Simulation summary

HISS+SOC gives Ni1 Pd1 Sn4 (P4/mmm) (using the PdAuSn4 cell parameters) a computed band gap of 0.0 eV. PET-OMat-S+D3(BJ) (machine-learned potential) predicts that In1 S3 Sb1 (Cmc21) (-1.2% [010] uniaxial strain) has a strain-induced change in total energy of 0.461 meV atom⁻¹ and a longitudinal stress in uniaxial tension (+) or compression (−) of -0.539 GPa. PBEsol gives Ga1 Pt2 Zr1 (P63/mmc) a min. optical phonon freq. at Γ (imag. as negative) of 63.89 1/cm. HISS predicts that As4 Be1 Ge2 Mg1 (I-4) has a computed min. direct gap of 1.954 eV and a direction-averaged hole mass m_h (harmonic mean) of 0.222 mₑ. PET-OMat-S (machine-learned potential) gives Co4 Cu1 Ta1 (F-43m) an enthalpy of formation of -0.1 eV atom⁻¹. LDA gives Ba2 Rh1 (P-3m1) (using the Ba2Au cell parameters) a density of states within about 0.2 eV of the Fermi energy of 0.749 states/eV per atom and a mean Fermi speed of 4.050 10⁵ m/s. HSE06 gives N2 W1 (P-6m2) (+1.2% equibiaxial strain in (10-10)) a computed band gap of 1.5 eV. HSE06 gives SrCaAuSb (F-43m) a computed band gap of 0.7 eV. r2SCAN predicts that Be1 Cd1 S1 Se1 (Pmn21) has a volume per atom of 21 Å3/atom. PET-MAD-S 1.6 (machine-learned potential) predicts that ZnRhCuSi (F-43m) has a min. optical phonon freq. at Γ (imag. as negative) of 136.9 1/cm. SCAN predicts that Heusler TiRu2Sn (Fm-3m) has a volume per atom of 15 Å3/atom. r2SCAN gives Pd3 Rb2 Se4 (Fmmm) a direction-averaged hole mass m_h (harmonic mean) of 1.605 mₑ. vdW-DF3-opt1 gives scheelite-type BaMoO4 (I41/a) (+1.5% biaxial strain in the (001) plane) a strain-induced change in total energy of 2.292 meV atom⁻¹ and a direction-averaged in-plane stress σ_ip (positive for tension) of 1.567 GPa. PET-OMat-S (machine-learned potential) gives Ag1 As2 Cu1 Ga4 Te4 (C222) a transverse wave speed c_T in a polycrystalline solid of 2.067 km s⁻¹ and a θ_D from the mean sound velocity of 226.5 K. PBEsol predicts that Ag2 Sr1 Zn2 Zr1 (P-3m1) has a volume per atom of 21 Å3/atom. B3LYP gives I2 O2 Pb2 Zn1 (C2/m) a computed min. direct gap of 3.640 eV. SevenNet-0 (machine-learned potential) gives As1 B1 Ba1 S4 (C2/m) (remark: without LO-TO splitting) a top zone-centre optical mode of 855 1/cm. r2SCAN+rVV10 predicts that Mn1 S8 Ta3 (R-3m) has a magnetic moment of 0.4 μB/atom. mBEEF gives H8 Mg1 Sr1 Zn2 (Cmmm) (remark: doubtful: it includes the strain energy of another functional's geometry) an enthalpy of formation of 0.0 eV atom⁻¹. SOGGA gives Ni1 Y2 Zn1 (Fm-3m) a B_0 of 80 GPa. PET-MAD-S 1.6 (machine-learned potential) gives Ga2 S3 (Imm2) a volume per atom of 22 Å3/atom. Measurements on Ga2 S3 (Cc) find a volume of 21.34 Å³/atom (294 K, diffraction). RS-DDH predicts that Cs1 Ga1 Se2 (C2/c) has a computed band gap of 4.2 eV. HSE06 predicts that C5 Nb1 Si3 Ta1 (P3m1) has a G_H of 113.1 GPa, a Hill-averaged Young's modulus of 288.7 GPa, a C11 of 429.8 GPa, a C12 of 121.5 GPa, a C13 of 107.0 GPa and a C33 of 405.4 GPa. PBEsol predicts that Al3 As4 B3 Sb2 (P3m1) (+0.75% equibiaxial strain in (0001)) (remark: without LO-TO splitting) has a top zone-centre optical mode of 606 1/cm.